## Tl2MoO4 (P-3m1)
PBE results
calculated band gap: 3.3 eV

## RbZnIn2P3 (Ama2)
r2SCAN results
cell volume per atom: 26 Å³/atom

## Mn3O2F6 (C2/m)
r2SCAN+U results
calculated density: 4.20 g/cm³
energy above the lowest-energy combination of other phases: 53 meV atom⁻¹

## Li11Ni2N5 (P1)
r2SCAN results
cell volume per atom: 12 Å³/atom

## strontiohurlbutite (SrBe2(PO4)2)
r2SCAN results
r2SCAN electronic dielectric constant: 2.56

## B20 FeGe (P213)
PBE results
maximum on-site magnetic moment: 1.15 μ_B
magnetization: 0.48 T
abs(P(EF)): 81 %
E(lowest non-FM order) − E(FM): 17 meV per magnetic atom
measured: ordered moment 1 μB (cubic B20, for Fe, quoted from earlier work), saturation moment per atom 0.5 μB (B20, bulk, field-saturated helimagnet)

## Ba2YHO3 (P4/nmm)
r2SCAN results
enthalpy of formation: -2.7 eV/atom

## KAgCl2F (P4/mmm)
r2SCAN results
cell volume per atom: 22 Å³/atom

## TiAu4ZnGa2 (P4/mmm)
r2SCAN results
magnetic moment per atom: 0.0 μB/atom

## AgHgF3 (R3c)
r2SCAN results
cell volume per atom: 15 Å³/atom

## LiTaS3 (Cmcm)
HSE06 results
calculated band gap: 0.6 eV

## LiCa2RhN2 (Pmmm)
r2SCAN results
enthalpy of formation: -0.7 eV/atom

## Na5Hg3 (P63/mcm)
PBE results
enthalpy of formation: -0.2 eV/atom

## (As4S4)2(SBr2) (P1)
r2SCAN+D4 results
cell volume per atom: 28 Å³/atom

## Na2NiIO6 (P1), double counting: following, kelvin: 600
PBEsol+DMFT at 600 K, paramagnetic results
DMFT long-time local moment along one axis in the paramagnetic state, maximum over sites: 1.0 μ_B
largest equal-time local moment ⟨m_z²⟩^(1/2) from dynamical mean-field theory (DMFT): 1.35 μ_B

## WTeSe (Cm)
r2SCAN+rVV10 results
cell volume per atom: 24 Å³/atom